Calculated properties

[r2SCAN] Sr4Te3S in Pm-3m, -1% uniaxial strain along [001]: average volume per atom = 35.2 Å^3/atom
[r2SCAN] AgH2PO4 in Fdd2: formation enthalpy = -1.50 eV/atom
[r2SCAN] SrPbF₆ (strontium hexafluoroplumbate(IV)) in R3̄, No. 148: a = 7.157 Å, cell length c = 7.305 Å, D_calc = 6.285 g/cm³, mean nearest-neighbour distance = 2.160 Å
[rev-vdW-DF2] PtS₂ (platinum disulphide) in P3̄m1, No. 164, using the NiS₂ cell parameters: incompressibility = 132 GPa
[r2SCAN] Lu2ScAlO6 in C2/m, +3% uniaxial strain along [010], other dimensions held: mean nearest-neighbour distance = 1.992 Å, minimum distance from Lu to its nearest neighbors = 2.168 Å, longest center-to-vertex distance in the Lu coordination polyhedron = 2.277 Å
[r2SCAN] chalcopyrite zinc tin diarsenide: average volume per atom = 25.3 Å^3/atom; vs lab value: volume 25.04 Å³/atom (diffraction)
[rVV10] C₆Cl₄S₆Ru₂ in C2/m, No. 12, under 2 GPa: average volume per atom = 23.1 Å^3/atom
[MACE-MPA-0 (machine-learned potential)] CuSr₂SeO₆ in I4/m, No. 87: average volume per atom = 12.2 Å^3/atom
[mBEEF] Cr₂YGe₂ in I4/mmm, No. 139, using the YCr₂Si₂ cell parameters: electronic DOS in a window of about ±0.2 eV centered on the Fermi energy = 0.400 states/eV per atom, largest local magnetic moment (spin contribution) = 3.292 Bohr magnetons
[DD-r2SCANH] C₂₈H₂₄N₂O₄S₄ in P1̄, No. 2: computed Eg = 2.80 eV
[r2SCAN] Cu₂CdGeSe₄ (copper cadmium germanium selenide) in Aem2, No. 39: configurational energy (I4̄2m ordering taken as zero) = 20.04 meV/atom
[AM05] BiAgSb₂Te₄ in Fmmm, No. 69: electronic DOS in a window of about ±0.4 eV centered on the Fermi energy = 0.455 states/eV per atom
[rMS-RPBEl] TaTi3Al8 in Cm: electronic DOS in a window of about ±0.4 eV centered on the Fermi energy = 0.418 states/eV per atom
[TASK] ZnGa2GeO6 in R3, on the lattice of ZnIn2GeO6: computed Eg = 3.00 eV
[GFN1-xTB (tight binding)] TiW₂S₂Se₄ in P3m1, No. 156 (remark: doubtful: it relaxed to a cell whose proportions differ from the given one's by over 8%): electronic DOS in a window of about ±0.2 eV centered on the Fermi energy = 0.560 states/eV per atom
[r2SCAN+D3(BJ)] GeSSe in Ima2, No. 46, using the SiSSe cell parameters: mean nearest-neighbour distance = 2.261 Å, average nearest-neighbor distance at the 4-coordinate Ge site = 2.282 Å